Computed values

intermetallic RuCu2Al6 (P-3m1), (10-10) surface plane, 3.5 Å thick film | PET-MAD-S 1.6 (machine-learned potential) | γ_surf 1.7 J m-2
WMoO6 (Amm2), sheet, 2 layers | r²SCAN | calculated bandgap 0.0 eV
InOCl (Pmmn), isolated sheet, 2-layer-thick film | PBE+D3(BJ) (remark: doubtful) | hole effective mass mh* harmonically averaged over directions 1.321 m_e
intermetallic Li2NiIn (F-43m), neutral vacancy on the nickel sublattice (VNi), 32 atoms/cell | GGA-PBEsol | mean radial displacement of the defect's first coordination shell (positive outward) 0.005 angstrom | maximum host-atom displacement 0.061 angstrom
aluminum indium arsenide (Al5InAs6) (P31m) | PET-OMat-S (machine-learned potential) | formation enthalpy -0.4 eV per atom
ordered BiSbS0.5TeSe1.5 (Cm) | r²SCAN (remark: doubtful: it includes the strain energy of another functional's geometry) | ΔE_mix vs. C2/m Bi2Sb2STe5 and C2/m Bi2Sb2SSe5 -9.933 meV/atom
ordered Sn0.25Si0.75 (P3m1) | HSEsol | calculated bandgap 0.4 eV
Ga3P2As (Cmc21) | HSE06@PBE | calculated minimum direct band gap 1.857 eV
gallium aluminum nitride (GaAl2N3) (Cm) | HSE06@PBE | calculated maximum gap around the Fermi energy 4.628 eV | calculated energy of the lowest unoccupied state relative to the highest occupied state 4.628 eV; vs expt.: GaAl2N3 (alloy, P63mc): band gap = 4.87 eV (film, optical transmittance and reflectance)
zinc-blende ZnO, (110) surface plane, 8.2 Å thick film | PBE+D3(BJ)+U | ionisation energy 6.3 eV; vs expt.: ZnO (P63mc): ionisation energy = 7.3 eV (n-type, depends on adsorbed gases)
rock-salt NaBr (Fm-3m), (110) surface, 8.4 Å film | PET-MAD-S 1.6+D3(BJ) (machine-learned potential) | γ_surf 0.4 J m-2; vs expt.: NaBr (Fm-3m): surface energy = 0.178 J/m² ((001) face, extrapolated to 0 K, cleavage or contact angle)
In2PSb (R-3m) | GGA-PBEsol | density of states within about 0.2 eV of the Fermi energy 0.489 states/eV per atom | average Fermi velocity 7.953 10⁵ m/s